Calculated properties

| Compound | Symmetry | System | Theory | Remark | Result | measured |
|---|---|---|---|---|---|---|
| rhombohedral Mg2CaHgO4 | R3m, rhombohedral | - | PBE+D3(BJ) | - | computed band gap 1.31 eV | - |
| trigonal ordered In0.5Al0.5N | P3m1, trigonal | ε_biax = -2% in the (11-20) plane | PET-OMat-S (machine-learned potential) | - | volume 12.9 Å³ per atom | - |
| cubic Zn2Si | Fd-3m, cubic | - | PET-MAD-S 1.6 (machine-learned potential) | - | lowest optical phonon at the zone centre (negative if imaginary) -121.1 cm⁻¹ | - |
| trigonal In5GaN6 | P3m1, trigonal | ε_biax = +1.5% in the (0001) plane | GFN1-xTB (tight binding) | - | energy relative to the unstrained cell 3.103 meV/atom; mean in-plane stress, positive in tension 1.971 GPa | - |
| cubic PbRuO3 | Pm-3m, cubic | - | DFT-PBEsol | - | density of states within about 0.2 eV of the Fermi level 0.624 states/eV per atom; spin polarisation near the Fermi level -1.49 %; largest spin moment on one atom 0.674 μB | - |
| monoclinic Ti2MoIrSi4 | Pm, monoclinic | - | DFT-PBE | doubtful: the average over energy may be far from the value at the Fermi level itself, and can even change the other way | density of states within about 0.2 eV of the Fermi level 0.546 states/eV per atom | - |
| β-Si3N4 | - | - | PET-MAD-S 1.6 (machine-learned potential) | - | volume 10.4 Å³ per atom | volume 10.39 Å³/atom (150 K, diffraction) |
| tetragonal PtCu5 | P4/mmm, tetragonal | - | DFT-PBEsol | doubtful | lattice constant c 9.739 Å | - |
| trigonal MgCdZn2O4 | P3m1, trigonal | uniaxial strain ∥ [11-20]: +1% | DFT-PBE | - | lattice constant a 3.360 Å; lattice constant c 10.94 Å; density 5.110 g/cm³; mean distance to the nearest neighbour 2.018 Å; shortest distance from Zn to its first shell of neighbours 1.990 Å; longest distance from Zn to its first shell of neighbours 2.038 Å | - |
| monoclinic NaOH | - | ε_biax = +1% in the (001) plane | DFT-PBE | - | volume 11.3 Å³ per atom | unstrained NaOH (P21/m): volume 10.98 Å³/atom (diffraction) |
| tetragonal Fe2Co3Ag3 | P4mm, tetragonal | uniaxial strain ∥ [001]: -0.75% | DFT-PBE | - | net moment 1.29 μB per atom | - |
| MgPbGe2N4 | Cm | at 8 GPa | DFT-PBE | - | mean electron mass 0.59 electron masses | - |